Simulation summary

crystal & space group & case & theory & remark & result & expt. \\
\hline
cubic HfO2 & Fm-3m & - & PBE0@PBE & - & calculated min. direct gap 6.357 eV & HfO2 (phase not stated): smallest direct gap = 5.9 eV \\
Mn$_{3}$NiPdPt & Pmm2 & - & revPBE & not the ground state & density of states N(E) averaged over approximately E$_{F}$ ± 0.2 eV 0.457 states/eV per atom; spin polarization near E$_{F}$ -34.27 %; maximum local spin moment 3.930 Bohr magnetons & - \\
NbS$_{4}$V & P$\bar{6}$m2 & biaxially strained by -1.2% in the (0001) plane & HSEsol & - & maximum local spin moment 1.080 Bohr magnetons & - \\
wurtzite AsIn & - & - & revPBE & - & cell volume per atom 30.6 Å^3/atom & AsIn (F-43m): volume = 27.79 Å³/atom (diffraction) \\
CrO$_{6}$Te & Pm & - & PET-OMAD-S+D3(BJ) (machine-learned potential) & without LO-TO splitting & highest-frequency Γ mode without LO–TO splitting 1053 cm-1 & - \\
AlBiO$_{4}$ & P3$_{2}$21 & in the AlSbO$_{4}$ lattice & PBE0@PBE & - & calculated min. direct gap 3.581 eV & - \\
Ba2TiSnO6 & P4/mmm & - & DFT-PBEsol & - & cell volume per atom 13.4 Å^3/atom & - \\
BiSbTe$_{3}$ & R3m & at 3 GPa & HSEsol & - & calculated min. direct gap 0.201 eV & - \\